{"formula": "hexagonal-diamond Ge", "sg": "P6_3/mmc", "case": "+2.4% biaxial strain in the (0001) plane", "xc": "PET-MAD-S 1.6 (machine-learned potential)", "volume [Å³ per atom]": 24, "measured": "unstrained Ge (Fd-3m): volume = 22.63 Å³/atom (diffraction)"}